Simulation summary

PET-OMATPES (a learned potential that was trained on r2SCAN), at its own relaxed structure and not DFT's predicts that CsCl-type RuTi has a cell volume per atom of 14.4 Å³/atom. Measurements on it find a volume of 14.42 Å³/atom (diffraction).